Calculated properties

- wolframite-type magnesium molybdate, (001) slab, 4.9 Å film: r2SCAN calculated bandgap energy 4.16 eV; vs expt.: bulk MgMoO4 (C2/m): band gap 4.97 eV (single crystal, optical absorption edge)